crystal, symmetry, system, expt., method, result
InGaAl2O6, R3, +1.6% uniaxial strain along [0001], -, DFT (PBE), length of lattice vector a 5.038 Å; unit-cell parameter c 13.96 Å; volumetric mass density 5.431 g/cm^3; mean distance to the closest neighbouring atom 1.932 Å; shortest Ga–neighbor distance in the first coordination shell 1.953 Å; largest Ga–ligand distance in the first coordination shell 2.199 Å
Mn11Cr12B6, "Fm-3m, No. 225", -, -, DFT (PBE), length of lattice vector a 10.62 Å
C49 TiSi2, -, uniaxial [010] strain of -3%, "TiSi2 (Cmcm): a = 3.55, b = 13.49, c = 3.55 Å (film, X-ray diffraction, on the paper's own axes); unstrained TiSi2 (C49, Cmcm): density = 3.9 g/cm³", DFT (PBE), length of lattice vector a 3.574 Å; length of lattice vector b 13.17 Å; unit-cell parameter c 3.595 Å; volumetric mass density 4.083 g/cm^3; mean distance to the closest neighbouring atom 2.511 Å; shortest Ti–neighbor distance in the first coordination shell 2.591 Å
Cd4RbAs3, "R-3m, No. 166", "biaxial ε∥ = +2%, (0001) plane", "unstrained Cd4RbAs3 (R-3m): a = 4.475, c = 36.946 Å (200 K, diffraction)", DFT (PBE), length of lattice vector a 4.653 Å; unit-cell parameter c 37.08 Å; volumetric mass density 5.446 g/cm^3; mean distance to the closest neighbouring atom 2.836 Å; shortest As–neighbor distance in the first coordination shell 2.671 Å; largest As–ligand distance in the first coordination shell 3.197 Å